Calculated properties

Calculations on CaYSi4 (space group #191) with r²SCAN yield a formation energy of -0.44 eV per atom.
Calculations on rocksalt CdTe (space group #225) with r²SCAN yield a formation energy of -0.40 eV per atom. Experiment gives CdTe (F-43m) a formation enthalpy of -92.47 kJ/mol.
Calculations on Cd(HCO2)(OH) (space group #31) with r²SCAN yield a formation energy of -1.08 eV per atom.
With r²SCAN, we obtain for Na2Ba2O (space group #72) a formation energy of -1.14 eV per atom.
Calculations on NaLi3Ta4O12 (space group #204) with r2SCAN+rVV10 yield a formation energy of -2.96 eV per atom.
Calculations on tetragonal ZrO2 with r2SCAN+rVV10 yield a formation energy of -3.78 eV per atom. In experiments on ZrO2 (phase not stated), the formation enthalpy is -1080 kJ/mol, or -3.73 eV/atom (298 K).
Calculations on HgAlO2 (space group #194) with r²SCAN yield a formation energy of -2.02 eV per atom.
Calculations on SiS2 (space group #115) with r²SCAN yield a formation energy of -0.68 eV per atom. Experimentally, SiS2 (Ibam) has a formation enthalpy of -250 kJ/mol (298 K, thermochemical tables).
With r²SCAN, we obtain for Ba3Bi2ThO9 (space group #158) (no spin) a formation energy of -2.54 eV per atom.
With GGA-PBEsol, we obtain for BaMg2Ir2 (space group #123) a formation energy of -0.17 eV per atom.
Calculations on Ba5Ga2Se8 (space group #64) with r2SCAN+rVV10 yield a formation energy of -1.88 eV per atom.
With r2SCAN+rVV10, we obtain for TaNbSe4S2 (space group #6) a formation energy of -0.82 eV per atom.